First-principles data

Sc2IrCo (space group Fm-3m, #225); SCAN+rVV10; volume 16.0 Å³ per atom
Sc2Se2Te (space group Immm, #71); r2SCAN meta-GGA; volume 27.0 Å³ per atom
TiNi2 (space group Fd-3m); DFT (PBEsol); volume 12.1 Å³ per atom
TiSnPtSe6 (space group P312, #149), under 3 GPa; r2SCAN+rVV10+SOC; volume 22.3 Å³ per atom
CrFe2Pd2 (space group Fmmm); rMS-RPBEl (remark: doubtful); volume 13.4 Å³ per atom
Si2Al (space group P4/mmm); MACE-MPA-0 (machine-learned potential); volume 15.8 Å³ per atom
LaSc2NO2 (space group P-3m1); DFT (PBEsol); volume 12.5 Å³ per atom
Sr2SiO4 (space group P21/m, #11); MS-B86bl; volume 15.6 Å³ per atom
BaAg2SiSe4 (space group I-42m, #121), +1% isotropic strain within the (001) plane; MS-B86bl; volume 27.1 Å³ per atom
W3CrSi2C6 (space group P3m1, #156); DFT (PBEsol); volume 11.5 Å³ per atom
Hg4STe3 (space group Cm, #8); DFT-LDA; volume 31.9 Å³ per atom
Cu2ZnCl4 (space group P-42m, #111); PET-OMat-S+D3(BJ) (machine-learned potential); volume 20.8 Å³ per atom
Na3HF2 (space group P-3m1, #164); r2SCAN meta-GGA; volume 12.6 Å³ per atom
Mg2GeO4 (space group Fd-3m, #227); BLYP; volume 10.6 Å³ per atom; vs experimental value: volume = 10.01 Å³/atom (diffraction)
Cs2LiInF6 (space group P-3m1, #164); HSE06 hybrid DFT; volume 19.1 Å³ per atom
MoRh2 (space group Cmcm, #63); r2SCAN+rVV10; volume 14.1 Å³ per atom
CuSeO3 (space group P-1, #2), under 6 GPa; HSE06+D3(BJ) (remark: not the ground state); volume 11.6 Å³ per atom; vs experimental value: CuSeO3 (P21/c) at ambient pressure: volume = 13.36 Å³/atom (diffraction)
Li5TlO4 (space group P2/m, #10); SevenNet-l3i5 (machine-learned potential); volume 10.1 Å³ per atom; vs experimental value: Li5TlO4 (P42/nmc): volume = 10.34 Å³/atom (diffraction)
CaAgIn2 (space group Cmcm, #63); r2SCAN meta-GGA; volume 24.1 Å³ per atom
BeAg2GeTe3Se (space group P1, #1), +3% isotropic strain within the (001) plane; PET-OMAD-S (machine-learned potential); volume 26.9 Å³ per atom
GeSi7 (space group R3, #146); r2SCAN meta-GGA; volume 18.6 Å³ per atom
MnFeSi8 (space group Cmmm, #65); HSE12 (remark: doubtful); volume 14.3 Å³ per atom
MgLaAgP2 (space group P3m1, #156); DFT (PBEsol); volume 21.3 Å³ per atom
MgZn7O8 (space group P3m1, #156), +3% isotropic strain within the (0001) plane; rigid-ion Morse (force field); volume 11.7 Å³ per atom